Crystal  Symmetry  Case  Functional  Remark  Result  experiment
NaBrO2·3H2O  #2  conduction electrons  r²SCAN + spin-orbit coupling  -  highest power factor over relaxation time (300 K) 13 ×10¹⁰ W/(m K² s); highest power factor over relaxation time (600 K) 27 ×10¹⁰ W/(m K² s); highest power factor over relaxation time (900 K) 39 ×10¹⁰ W/(m K² s)  -
Li<sub>2</sub>IrSi<sub>3</sub>  P6<sub>3</sub>/mmc  -  PBEsol + spin-orbit coupling  -  plasma energy (a) 3.7 eV; plasma energy (c) 4.5 eV  -
CsErSiS<sub>4</sub>  P2<sub>1</sub>2<sub>1</sub>2<sub>1</sub>  -  r²SCAN and r²SCAN+rVV10  -  highest polar longitudinal frequency 589 cm-1  -
Sr6Bi2O11  P1  -  r2SCAN meta-GGA  without LO-TO splitting  top optical phonon 636 cm-1  -
La<sub>4</sub>SiO<sub>8</sub>  Pnma  -  r2SCAN meta-GGA  -  energy above hull 0.0 meV/atom; cohesive energy 6.95 eV/atom; density 5.89 g/cm³  -
monoclinic InVO4  C2/m  holes  HSE06 + spin-orbit coupling  -  Seebeck coefficient at 300 K (doping 1e+18 per cm³) 657 μV/K; Seebeck coefficient at 300 K (doping 1e+19 per cm³) 459 μV/K; Seebeck coefficient at 300 K (doping 1e+20 per cm³) 263 μV/K; Seebeck coefficient at 300 K (doping 1e+21 per cm³) 92 μV/K  -
GdAgSe<sub>2</sub>  I4<sub>1</sub>md  -  r²SCAN+rVV10 and PBEsol  -  strongest infrared line 177 cm-1; strongest infrared line's intensity 421 km/mol; total infrared intensity 1074 km/mol; highest polar longitudinal frequency 206 cm-1  -
L12 scandium trialuminide  -  -  r2SCAN meta-GGA  -  mean linear thermal expansion at 300 K 12.3 ppm/K; mean linear thermal expansion from 300 to 1000 K 13.5 ppm/K; fully quasi harmonic thermal expansion at 300 K 12.9 ppm/K; electrons part of thermal expansion 0.1 ppm/K; mean Gruneisen parameter at 300 K 1.56; thermal pressure at 300 K 3.4 MPa/K  linear thermal expansion coefficient = 16 10⁻⁶/K (polycrystal, 298 to 1173 K, push-rod dilatometry)
Ca<sub>3</sub>Fe<sub>2</sub>Ge<sub>3</sub>O<sub>12</sub> garnet  -  -  r²SCAN+U and HSE06  -  static permittivity 11.6  -
FeTaO<sub>4</sub> (iron orthotantalate)  P2/c  at 600 K  r²SCAN+U  -  frequency below which heat is carried (50%) 70 cm-1; frequency below which heat is carried (90%) 300 cm-1  -
Mg5CoO6  C2/m  at 300 K  r²SCAN+U  -  lattice thermal conductivity within one 100 nm grain (a) 14 W/(m K); lattice thermal conductivity within one 100 nm grain (b) 12 W/(m K); lattice thermal conductivity within one 100 nm grain (c) 13 W/(m K)  -
lanarkite-type Pb<sub>2</sub>O(SeO<sub>4</sub>)  -  -  r2SCAN meta-GGA  -  highest polar longitudinal frequency 891 cm-1  -
Co (cobalt metal)  Fm-3m  -  r2SCAN meta-GGA  -  highest phonon frequency 290 cm-1; mean phonon frequency 210 cm-1; Debye temperature of the mean phonon frequency 402 K; widest phonon gap 0 cm-1; zero point energy 39.0 meV/atom; isochoric specific heat at 298 K 0.387 J/(g K)  Debye temperature = 410 K (cubic)
Ni<sub>2</sub>SbTe<sub>2</sub>  P6<sub>3</sub>/mmc  -  r2SCAN meta-GGA  -  phonon energy below which half of the resistivity at 77 K lies 10 meV  -
Li<sub>2</sub>CN<sub>2</sub> (lithium carbodiimide)  I4/mmm  -  r2SCAN meta-GGA  -  highest phonon frequency 2217 cm-1; highest longitudinal phonon frequency at gamma 2215 cm-1; mean phonon frequency 566 cm-1; Debye temperature of the mean phonon frequency 1087 K; widest phonon gap 730 cm-1; zero point energy 105.3 meV/atom  -
Y2Ag2Te3Se  Cm  holes  HSE06 + spin-orbit coupling  -  highest power factor over relaxation time (with a coefficient of at least 100 microvolt per K, 300 K) 2.3 ×10¹⁰ W/(m K² s); highest power factor over relaxation time (with a coefficient of at least 100 microvolt per K, 600 K) 7.3 ×10¹⁰ W/(m K² s); highest power factor over relaxation time (with a coefficient of at least 100 microvolt per K, 900 K) 28 ×10¹⁰ W/(m K² s)  -
TiOCl (titanium(III) oxide chloride)  Pmmn  at 300 K  r²SCAN+U+rVV10  -  median free path (heat carriers) 25 nm; median speed (heat carriers) 3.4 km/s; median lifetime (heat carriers) 7.2 ps  -
CaAgBiS<sub>3</sub>  P2<sub>1</sub>/m  -  HSE06 hybrid DFT  -  electronic permittivity 7.56; refractive index 2.75; birefringence 0.292; reflectance below the gap 0.218; electronic polarisability 23.1 Å³ per formula unit  -
Pd<sub>2</sub>B  Pnnm  -  r2SCAN meta-GGA  -  highest mode slope 4.5 cm-1/GPa; highest mode Gruneisen parameter 1.44; least Gruneisen parameter of modes from 50 cm-1 1.1; bulk modulus 184 GPa  -
zinc-blende gallium(III) phosphide  -  hole transport  HSE06 + spin-orbit coupling  -  highest power factor over relaxation time (300 K) 14 ×10¹⁰ W/(m K² s); highest power factor over relaxation time (600 K) 42 ×10¹⁰ W/(m K² s); highest power factor over relaxation time (900 K) 76 ×10¹⁰ W/(m K² s)  -
Y<sub>2</sub>WO<sub>6</sub> (yttrium oxytungstate)  P2<sub>1</sub>2<sub>1</sub>2<sub>1</sub>  -  r2SCAN meta-GGA  -  highest polar longitudinal frequency 842 cm-1  -
TiRuRhAl  F-43m  -  r2SCAN meta-GGA  without LO-TO splitting  top optical phonon 324 cm-1  -
Zn<sub>3</sub>(BO<sub>3</sub>)(PO<sub>4</sub>) (zinc borate phosphate)  Cm  -  r2SCAN meta-GGA  -  electronic permittivity 3.08; ionic permittivity 6.63; refractive index 1.75; birefringence 0.022; reflectance below the gap 0.075; electronic polarisability 12.8 Å³ per formula unit  -
NaBNH<sub>5</sub> (NaAB)  Pbca  -  r²SCAN+rVV10  without LO-TO splitting  top optical phonon 3542 cm-1  -